δ-WN (space group P-6m2) (+1.5% uniaxial strain along [11-20]) was studied in PBEsol, where its cell volume per atom equals 10.1 Å3/atom. Measurements on unstrained WN (P-6m2) find a volume of 10.23 Å³/atom (diffraction).